{"formula": "CaCu₂Sn₂", "sg": "C2/m", "case": "uniaxial [001] strain of -0.5%", "xc": "PBEsol", "remark": "without LO-TO splitting", "ω_max(Γ) [1/cm]": 224}
{"formula": "Cs₂P₂SO₅", "sg": "Imm2", "xc": "PBEsol", "remark": "without LO-TO splitting", "ω_max(Γ) [1/cm]": 1223}
{"formula": "hexagonal-diamond Ge", "sg": "P6₃/mmc", "case": "shear strain of +1.5% between the [0001] and [112̄0] directions", "xc": "PBEsol", "remark": "without LO-TO splitting", "ω_max(Γ) [1/cm]": 288, "observed": "unstrained Ge (4-layer polytype, P63/mmc): highest zone-centre phonon = 299 cm⁻¹ (powder, Raman)"}
{"formula": "PdAg₄Sn", "sg": "C2/m", "xc": "r2SCAN", "remark": "without LO-TO splitting", "ω_max(Γ) [1/cm]": 171}
{"formula": "Na2YSbTe4", "sg": "P2/m", "case": "on the lattice of Na2LaSbTe4", "xc": "PBEsol", "remark": "without LO-TO splitting", "ω_max(Γ) [1/cm]": 170}
{"formula": "Li₂HgSiSSe₃", "sg": "Cm", "xc": "r2SCAN", "remark": "without LO-TO splitting", "ω_max(Γ) [1/cm]": 497}
{"formula": "ScAsS", "sg": "P4/nmm", "xc": "r2SCAN", "remark": "without LO-TO splitting", "ω_max(Γ) [1/cm]": 282}
{"formula": "CoCuAg₈", "sg": "Cmmm", "case": "lattice parameters set to CoCuPt₈ values", "xc": "PBEsol", "remark": "without LO-TO splitting", "ω_max(Γ) [1/cm]": 249}
{"formula": "Bi₄Al₃GaO₁₂", "sg": "P1̄", "xc": "HSE06", "remark": "without LO-TO splitting", "ω_max(Γ) [1/cm]": 712}
{"formula": "Mo₂SSeTe₂", "sg": "R3m", "case": "(0001)-plane biaxial strain: -2.4%", "xc": "rVV10", "remark": "without LO-TO splitting", "ω_max(Γ) [1/cm]": 396}
{"formula": "Pb3SnSTe3", "sg": "R3m", "case": "+2% uniaxial strain along [0001]", "xc": "PBEsol", "remark": "doubtful: differences from other cells or methods may come from unequal k-meshes, smearings or other settings; without LO-TO splitting", "ω_max(Γ) [1/cm]": 181}
{"formula": "H₅NBr₂", "sg": "Imm2", "case": "at 6 GPa", "xc": "PET-OMAD-S+D3(BJ) (machine-learned potential)", "remark": "without LO-TO splitting", "ω_max(Γ) [1/cm]": 3141}
{"formula": "TiMoSe₄", "sg": "P6̄m2", "xc": "r²SCAN+rVV10", "remark": "without LO-TO splitting", "ω_max(Γ) [1/cm]": 341}
{"formula": "HfTiWSi₆", "sg": "P2", "xc": "PET-OMAD-S (machine-learned potential)", "remark": "without LO-TO splitting", "ω_max(Γ) [1/cm]": 396}
{"formula": "Cu₂ScGaSe₄", "sg": "I4̄2m", "xc": "MACE-MPA-0+D3(BJ) (machine-learned potential)", "remark": "without LO-TO splitting", "ω_max(Γ) [1/cm]": 259}
{"formula": "Li₃VTe₄", "sg": "P4̄3m", "xc": "HSE06", "remark": "without LO-TO splitting", "ω_max(Γ) [1/cm]": 370}
{"formula": "PbSnSSe", "sg": "P2/m", "xc": "r2SCAN", "remark": "without LO-TO splitting", "ω_max(Γ) [1/cm]": 204}
{"formula": "ZrPt₃S₃Se₅", "sg": "Pm", "xc": "r²SCAN+D3(BJ)", "remark": "without LO-TO splitting", "ω_max(Γ) [1/cm]": 367}
{"formula": "Ta₂O₅", "sg": "Cmmm", "case": "shear strain of +1.5% between the [001] and [100] directions", "xc": "PBEsol+D3(BJ)-ATM", "remark": "without LO-TO splitting", "ω_max(Γ) [1/cm]": 861}
{"formula": "ordered AlP₀.₅As₀.₅", "sg": "P3m1", "case": "at 1 GPa", "xc": "r2SCAN", "remark": "without LO-TO splitting", "ω_max(Γ) [1/cm]": 425}
{"formula": "CaSc2Pd3", "sg": "P4/mmm", "case": "on the lattice of CaSc2Ni3", "xc": "r2SCAN", "remark": "without LO-TO splitting", "ω_max(Γ) [1/cm]": 283}
{"formula": "TaNb₂Au₆In₃", "sg": "Cmmm", "xc": "PBEsol", "remark": "without LO-TO splitting", "ω_max(Γ) [1/cm]": 191}
{"formula": "ordered AlSb₀.₆As₀.₄", "sg": "Cm", "case": "(001)-plane biaxial strain: +1.5%", "xc": "SevenNet-0 (machine-learned potential)", "remark": "without LO-TO splitting", "ω_max(Γ) [1/cm]": 307}
{"formula": "cinnabar (HgS)", "sg": "P3221", "xc": "r2SCAN", "remark": "without LO-TO splitting", "ω_max(Γ) [1/cm]": 346, "observed": "highest zone-centre phonon = 342 cm⁻¹ (Raman and infrared spectroscopy)"}
{"formula": "chalcopyrite AgInSe2", "sg": "I-42d", "case": "-4.5% uniaxial strain along [110]", "xc": "GAM", "remark": "without LO-TO splitting", "ω_max(Γ) [1/cm]": 181, "observed": "unstrained AgInSe2 (I-42d): highest zone-centre phonon = 219 cm⁻¹ (single crystal, polarised far-infrared reflectivity at room temperature)"}
{"formula": "GeC", "sg": "R-3m", "case": "-1.5% biaxial strain in the (0001) plane", "xc": "PBEsol", "remark": "without LO-TO splitting", "ω_max(Γ) [1/cm]": 967}
{"formula": "ordered Y₂In₀.₅Al₀.₅", "sg": "P6̄m2", "case": "lattice parameters set to Sc₄InAl values", "xc": "HSE06", "remark": "without LO-TO splitting", "ω_max(Γ) [1/cm]": 317}
{"formula": "Cu₂HgGeSe₂Te₂", "sg": "Fmm2", "case": "(010)-plane biaxial strain: -1.6%", "xc": "PET-OMAD-S (machine-learned potential)", "remark": "without LO-TO splitting", "ω_max(Γ) [1/cm]": 243}
{"formula": "InAl3P3Sb", "sg": "P3m1", "case": "on the lattice of InGa3P3Sb", "xc": "SevenNet-0 (machine-learned potential)", "remark": "without LO-TO splitting", "ω_max(Γ) [1/cm]": 408}
{"formula": "B5N2P2As", "sg": "I-4m2", "xc": "PET-OMat-S (machine-learned potential)", "remark": "without LO-TO splitting", "ω_max(Γ) [1/cm]": 907}
{"formula": "Na₂AuCuSe₂", "sg": "C2/m", "xc": "r²SCAN+D3(BJ)-ATM", "remark": "without LO-TO splitting", "ω_max(Γ) [1/cm]": 327}
{"formula": "Sr₂GeO₄", "sg": "I4/mmm", "case": "(001)-plane biaxial strain: +1%", "xc": "r2SCAN", "remark": "without LO-TO splitting", "ω_max(Γ) [1/cm]": 582}